PET-OMat-S (machine-learned potential) predicts that Zr₃Ti₄N₇ [Immm, #71] ((100) plane strained biaxially by -3%) has a volume of 10.4 Å³/atom.
r2SCAN gives alpha-Sr₂VO₄ (remark: doubtful: it includes the strain energy of another functional's geometry) a ΔE_f of -3.04 eV per atom.
PBE predicts that HfSiC₂ [P6₃mc, #186] has a calculated bandgap energy of 1.05 eV.
PBE gives BaCaTi₂O₆ [P4mm, #99] a lowest Γ-point phonon frequency excluding acoustic modes (imaginary reported as negative) of 123.3 1/cm, an ε_∞ (isotropic average) of 5.423, a direction-averaged n(0) of 2.329 and a signed birefringence (n_ε − n_ω) of -0.194.
PBEsol predicts that Ru₂PtNi [P3m1, #156] (remark: doubtful: the k-mesh, or the interpolation on it, may be too coarse) has a DOS within ~0.2 eV of E_F of 1.295 states/eV per atom.
r2SCAN predicts that Hf2VPtSi4 [Pm] (+2% uniaxial strain along [100]) has a d_max from V to its first coordination shell of 3.148 Å and a mean ε_trans of -0.747 %.
mBJ gives PbCdTe₂ [P3m1, #156] (pressurized to 2 GPa) a hole effective mass m_h* harmonically averaged over directions of 0.433 m0.
GFN1-xTB (tight binding) gives rutile titanium dioxide [P4₂/mnm, #136] (-1% uniaxial deformation along [001]) a lowest Γ-point phonon frequency excluding acoustic modes (imaginary reported as negative) of -160.0 1/cm.
GFN1-xTB (tight binding) gives Ti₄MoC₅ [R3̄m, #166] (remark: without LO-TO splitting) a highest optical phonon frequency at Γ of 588 1/cm.
PBEsol predicts that CuInW₂O₈ [C2/c, #15] ((100) plane strained biaxially by +2.4%) has a d_max from In to its first coordination shell of 2.249 Å and a (100) out-of-plane strain of -2.413 %.
LDA predicts that LiNiGa [P6̄2m, #189] has a ΔE_f of -0.32 eV per atom.
PBE gives Ni₅Ga₃ [Cmmm, #65] (+3% uniaxial deformation along [100]) a calculated bandgap energy of 0.00 eV.
r2SCAN gives CdZnTe₂ [R3m, #160] ((0001) plane strained biaxially by -0.75%) a calculated minimum vertical band gap of 1.452 eV.
PBE predicts that cubic perovskite rubidium lead iodide has an electron effective mass of 0.16 m0.
PET-OMAD-S (machine-learned potential) predicts that InGa₅N₆ [P3m1, #156] has a volume of 12.0 Å³/atom.
rVV10 predicts that SnGeO₄ [P3̄m1, #164] ((0001) plane strained biaxially by +2%, remaining dimensions unchanged) has a strain energy of 10.70 meV/atom and a mean biaxial stress (tension positive) of 6.842 GPa.
PBEsol gives GaAlNAs [Pmm2, #25] (-2% uniaxial deformation along [001]) a d_max from As to its first coordination shell of 2.379 Å and a mean ε_trans of 0.762 %.
HSE06@PBE predicts that an atomically thin sheet of BiSbS₃ (biaxial strain ε_∥ = +0.8%) has a calculated minimum vertical band gap of 1.739 eV.
PBEsol gives tungsten trioxide (WO₃) [Im3̄, #204] a ΔE_f of -2.14 eV per atom. In experiments on WO3 (P21/c), the formation enthalpy is -842.9 kJ/mol.
PBE gives fcc ruthenium a C44 of 244.1 GPa, a Poisson's ratio (Voigt–Reuss–Hill average) of 0.255, a longitudinal sound velocity v_l (polycrystalline) of 6.771 km s⁻¹, a transverse acoustic velocity v_T in polycrystalline form of 3.885 km s⁻¹ and an elastic-constant Debye temperature T_D of 534.4 K. Measurements on Ru (P63/mmc) find a longitudinal speed of sound of 6.534 km/s (298 K) and a Debye temperature of 600 K (0 K). Measurements on Ru (hcp, P63/mmc) find a Poisson's ratio of 0.25 (298 K, annealed) and a transverse speed of sound of 3740 m/s.
rev-vdW-DF2 predicts that Hf3GeSn2 [P-6m2] has a ΔE_f of -0.20 eV per atom.
PBE predicts that LaAgOSe [P3m1, #156] (remark: without LO-TO splitting) has a highest optical phonon frequency at Γ of 282 1/cm.
PBEsol predicts that hexagonal-diamond Ge [P63/mmc] has a cell length a of 4.007 Å, a unit-cell edge length c of 6.602 Å, a density of 5.254 g/cm³, a nearest-neighbor distance averaged over all atoms of 2.458 Å, a shortest Ge–neighbor distance in the first coordination shell of 2.458 Å and a d_max from Ge to its first coordination shell of 2.472 Å. Experimentally, Ge (P63/mmc) has a = 3.986, c = 6.577 Å (nanostructure, synchrotron X-ray diffraction). Experimentally, Ge (α, Fd-3m) has a density of 5.32 g/cm³.
PBEsol predicts that LaAgO₂ [R3̄m, #166] (-2% uniaxial deformation along [0001]) has a cell length a of 3.822 Å, a unit-cell edge length c of 17.82 Å, a density of 6.161 g/cm³, a nearest-neighbor distance averaged over all atoms of 2.101 Å, a shortest La–neighbor distance in the first coordination shell of 2.412 Å and a d_max from La to its first coordination shell of 2.412 Å.